First-principles data

compound & space group & system & theory & result & experiment \\
\hline
rhombohedral rhodium(III) sulfide & No. 167 & - & r2SCAN meta-GGA & volume per atom 16.3 Å³ per atom & Rh2S3 (Pbcn): volume 15.54 Å³/atom (diffraction) \\
GeNbO4 & Cc & - & r2SCAN meta-GGA & density 4.95 g/cm3; ΔE vs. competing phases 57 meV atom⁻¹; E_coh per atom 5.92 eV atom⁻¹ & - \\
triclinic CrSc2ZnO6 & No. 2 & - & r²SCAN+U & volume per atom 11.0 Å³ per atom & - \\
orthorhombic MnCr3V & No. 65 & - & r2SCAN meta-GGA & theoretical VBM–CBM gap 0.00 eV & - \\
trigonal Sr2GeO3 & No. 143 & - & r2SCAN meta-GGA & ΔH_f -2.55 eV atom⁻¹ & - \\
BiV5O10 & P1 & - & r²SCAN+U & volume per atom 11.4 Å³ per atom & - \\
Fe9O10 & P-1 & - & r²SCAN+U & magnetization M 0.32 μ_B/atom & - \\
trigonal Pt4Ag17Se11 & No. 147 & treated as non-magnetic & r²SCAN+rVV10 & density 9.20 g/cm3; E_coh per atom 3.55 eV atom⁻¹; electronic DOS g(E_F) 0.16 per eV per atom & - \\
monoclinic MoTi2Te4 & No. 11 & - & r2SCAN meta-GGA & volume per atom 24.8 Å³ per atom & - \\
trigonal Co2Fe6Ta3Sc & No. 156 & - & r2SCAN meta-GGA & largest local moment 2.53 μB; magnetic polarization J 1.12 T; unsigned degree of spin polarisation at E_F 4 %; energetic preference for ferromagnetism over the lowest-lying alternative ordering 12.3 meV per magnetic atom & - \\
PrZrCl7 & P-1 & - & r²SCAN+rVV10 & volume per atom 30.2 Å³ per atom & - \\
AlMoO3 & P21/m & - & r²SCAN+U & magnetization M 0.00 μ_B/atom & - \\